Calculated properties

We ran GGA-PBEsol on CuPt-ordered As2GaIn [R3m] and found that its mass density is 5.451 g cm⁻³, its mean nearest-neighbour distance is 2.500 Å, its cell parameter a is 4.156 Å, its lattice constant c is 20.43 Å and its average As-site bond length (4 nearest neighbors) is 2.550 Å.
When hexagonal HfN4Nb2Ta [P-6m2] (P-6m2 configuration, 40% heteroatomic pairs) is calculated with GGA-PBE, the volume is 11.0 Å³ per atom.
We ran GGA-PBE on trigonal CNTaTi [P3m1] (in the unit cell of TaMoCN) and found that its mean nearest-neighbour distance is 2.210 Å and its average Ti-site bond length (6 nearest neighbors) is 2.198 Å.
When SnO2 [C2/c] is calculated with HSE06@PBE, the calculated E_g is 2.75 eV. As measured, SnO2 (rutile, P42/mnm) has a band gap of 3.7 eV (0 K).
We ran LAK on 2H-GeSi (under biaxial strain of -2.4% in the (11-20) plane) and found that its E_strain is 16.35 meV atom⁻¹ and its mean in-plane stress (negative in compression) is -5.133 GPa.
When a 2D slab of iron(II) chromate (uniaxial ΔL/L_0 = +3% along the in-plane direction orthogonal to a shortest lattice vector) is calculated with PBE+U, the maximum site-projected spin moment is 3.481 Bohr magnetons.
We ran SevenNet-l3i5 (machine-learned potential) on hexagonal carbon dioxide [P6222] and found that its volume is 8.4 Å³ per atom. Experiment gives CO2 (Pa-3) a volume of 14.82 Å³/atom (150 K, diffraction).
When orthorhombic lanthanum ditelluride [Pmmn] is calculated with LDA (remark: doubtful: it includes the strain energy of another functional's geometry), the formation energy is -1.43 eV/atom.
We ran GGA-PBE on tetragonal TiZn2 [I4/mmm] (remark: doubtful: it includes the strain energy of another functional's geometry) and found that its energy difference ΔE with respect to the P63/mmc phase is -10.03 meV atom⁻¹.
We ran GGA-PBEsol on TiWCo2 [P4/mmm] and found that its volume is 12.6 Å³ per atom.
When ilmenite-type LiAsO3 [R-3] is calculated with r²SCAN (remark: without LO-TO splitting), the maximum zone-center phonon frequency (no LO-TO splitting) is 742 1/cm.
We ran LDA on tetragonal EuO6SrTi2 [I-42m] and found that its mass density is 6.337 g cm⁻³, its mean nearest-neighbour distance is 2.050 Å, its cell parameter a is 5.394 Å, its lattice constant c is 7.769 Å and its average Sr-site bond length (12 nearest neighbors) is 2.722 Å.
We ran GGA-PBEsol on In5Al2NAs6 [Imm2] and found that its mass density is 5.298 g cm⁻³, its mean nearest-neighbour distance is 2.484 Å, its cell parameter a is 4.119 Å, its cell parameter along the b axis is 4.120 Å, its lattice constant c is 40.32 Å and its average N-site bond length (4 nearest neighbors) is 2.283 Å.
When tetragonal Se2Te [P43212] is calculated with GGA-PBE, the mass density is 4.848 g cm⁻³, the mean nearest-neighbour distance is 2.623 Å, the cell parameter a is 6.526 Å, the lattice constant c is 9.187 Å and the mean distance between the Se site and its first-shell neighbors is 2.623 Å.
When tetragonal MoO12W3 [P4/mmm] (ε_[001] = -3%, uniaxial) is calculated with HSE06@PBE, the calculated E_g is 1.78 eV.
When orthorhombic Nb2Se8TaV [Cmmm] is calculated with GGA-PBE, the mass density is 6.258 g cm⁻³, the mean nearest-neighbour distance is 2.524 Å, the cell parameter a is 8.893 Å, the cell parameter along the b axis is 8.908 Å, the lattice constant c is 7.031 Å and the average Se-site bond length (3 nearest neighbors) is 2.566 Å.